First-principles data

## HfZr3NbN5 (R3m), neutral N vacancy (site 4 of 5), 30-atom cell
r2SCAN meta-GGA results
avg. 1NN radial relaxation around the defect (+ outward, − inward): 0.044 Å
maximum change in position of a host atom: 0.135 Å

## PbLiRbCl₆ (P312)
DD-RSH-CAM results
calculated energy separation between the highest filled and lowest empty states: 4.635 eV

## Cu₂Nb (P6/mmm), (112̄0) face, 8.5 Å thin film
r2SCAN meta-GGA results
surface formation energy: 2.40 J/m2

## BiRh₄Sr₂Sb₃ (C222), neutral vacancy on the Sr sublattice (V_Sr), 30-atom host supercell, chemical potentials taken from the elemental phases
r2SCAN meta-GGA results
defect formation enthalpy ΔHf: 3.58 eV

## AgBaSeF (P4/nmm)
PET-MAD-S 1.6 (machine-learned potential) results
average volume per atom: 22.6 Å3/atom

## ordered Si₀.₅Ge₀.₂₅Sn₀.₂₅ (Fmm2), (010) face, 19.4 Å thick hydrogen-passivated film
EV93 results
calculated smallest direct gap: 0.653 eV

## Ra2Sn (Fm-3m)
r2SCAN+SOC results
formation enthalpy: -0.60 eV per atom

## TcSrO₃, film, in (110) orientation,, thickness t ≈ 10 Å (ordered-cell indices), Se substitution at the outermost O sites
r2SCAN meta-GGA results
electron affinity (EA): 4.27 eV

## Ru3Co2Ni2 (Cm)
MACE-MPA-0 (machine-learned potential) results
shear modulus (VRH average): 125.8 GPa
Hill-averaged Young's modulus: 320.7 GPa
ν (Hill average): 0.274
longitudinal sound speed in the polycrystalline material: 6.257 km s⁻¹
polycrystalline shear wave velocity: 3.489 km s⁻¹
Debye temperature derived from elastic moduli: 500.3 K

## beta-lithium orthotantalate, Pt incorporated on the Li sublattice (Pt_Li) (site 3 of 3), 1 of 12 replaced
r2SCAN meta-GGA results
substitution energy: 6.77 eV

## FeMgC₂O₆ (R3̄)
r2SCAN meta-GGA results
unit-cell parameter a: 4.665 Å
c: 15.03 Å

## NbScN₂ (P6₃/mmc), (112̄0) face, 4.6 Å thin film
DFT (PBEsol) results
surface formation energy: 3.13 J/m2

## B3 magnesium sulfide
DFT (PBEsol) results
average volume per atom: 22.5 Å3/atom
measured: MgS (Fm-3m): volume = 17.61 Å³/atom (diffraction)

## Sn₂Au₃Sb, film, in (110) orientation,, thickness t ≈ 13 Å (ordered-cell indices), Si substitution at the outermost Sn sites
HISS results
remark: doubtful
average DOS within approximately ±0.2 eV of the Fermi level: 0.331 states/eV per atom

## ordered CdS₀.₇₅Te₀.₂₅ (Pm), Tl incorporated on the Cd sublattice (Tl_Cd) (site 2 of 4), 1 of 16 replaced
DFT (PBEsol) results
calculated largest energy gap near the Fermi level: 0.584 eV
calculated energy separation between the highest filled and lowest empty states: 0.000 eV

## CaMg2Hg3O6 (C2/m)
DFT-LDA results
remark: doubtful
effective mass of electrons: 0.48 mₑ

## arsenic triselenide (C2/m), Ta incorporated on the As sublattice (Ta_As) (6-fold site), 1 of 12 replaced
HSE06+D3(BJ) results
calculated largest energy gap near the Fermi level: 0.792 eV
calculated energy separation between the highest filled and lowest empty states: 0.000 eV
measured: undoped As2Se3 (amorphous): optical gap = 1.73 eV (optical absorption and reflectivity)

## CrCoMgS₄ (Imma), vanadium incorporated on the Cr sublattice, 1 of 4 replaced
SevenNet-l3i5 (machine-learned potential) results
substitution energy: -0.12 eV

## Fe2AlGe (Pm-3m), As substituting for Ge (site 1 of 2), 1 in 8
MACE-MPA-0 (machine-learned potential) results
substitution energy: 0.15 eV

## Ge₂SbTe₄ (C2/m), (110) face, 3.9 Å thin film
r2SCAN meta-GGA results
workfunction: 4.77 eV

## RbKCd2As2 (P-3m1), (11-20) surface, 9.0 Å film
HISS results
electron affinity (EA): 2.74 eV

## La4Sc4Ge4CN (Cmmm)
r2SCAN meta-GGA results
formation enthalpy: -1.18 eV per atom

## Mo₄NbTaP₆ (P6̄m2), neutral Mo-on-Nb antisite (Mo_Nb), 48-atom host supercell, chemical potentials taken from the elemental phases
r2SCAN+SOC results
remark: doubtful: it includes the strain energy of another functional's geometry
defect formation enthalpy ΔHf: 0.69 eV

## MnV₁₀ (C2/m), (001) face, 14.6 Å thin film
HSE06 hybrid DFT results
remark: doubtful: it includes the strain energy of another functional's geometry
surface formation energy: 2.85 J/m2